Computed values

According to PBEsol, Mg2Cd3SeTe4 [R3m] has an elastic modulus C13 of 28.31 GPa, an elastic modulus C33 of 65.29 GPa, an elastic modulus C44 of 11.41 GPa, a ν_VRH of 0.353, a longitudinal wave speed c_L in a polycrystal of 3.421 km/s and a polycrystalline transverse sound velocity of 1.629 km/s.

According to r2SCAN, ordered In₀.₂₅Al₀.₇₅As [Amm2, orthorhombic] has a lattice parameter a of 4.087 Å, a b-axis length of 8.180 Å, a unit-cell edge length c of 11.56 Å, a theoretical density of 4.255 g/cm^3 and a mean NN distance of 2.476 Å.

According to PBEsol, Mg₂NiPd [Fm3̄m, cubic] has an incompressibility of 101 GPa.

According to SCAN+rVV10, NOClF₄ [I4cm, tetragonal] (at 3 GPa) has a calculated smallest valence-to-conduction band gap at the same k-point of 2.467 eV.

According to DD-r2SCANH, ordered In₀.₂₅Ga₀.₇₅N [Amm2, orthorhombic] has a calculated smallest valence-to-conduction band gap at the same k-point of 2.043 eV. Experiment gives In0.25Ga0.75N (alloy, P63mc) a band gap of 2.55 eV (film, 105 nm, 295 K, optical transmission).

At the PBEsol level, BaSrCu3O5 [Amm2] (-3% biaxial strain in the (001) plane) shows a volume of 13.4 Å³ per atom.

At the HSE06 level, Pt₄Pd₃Si [I4/mmm, tetragonal] (+3.38% shear strain between [110] and [001]) shows a density of electronic states g(E) within roughly 0.2 eV on either side of the Fermi level of 0.718 states/eV per atom, an E(ε) − E(0) of 3.714 meV per atom and a shear stress of 2.381 GPa.

According to PBEsol, Cs4Br2IClF4 [Amm2] has a formation energy of -1.91 eV atom⁻¹.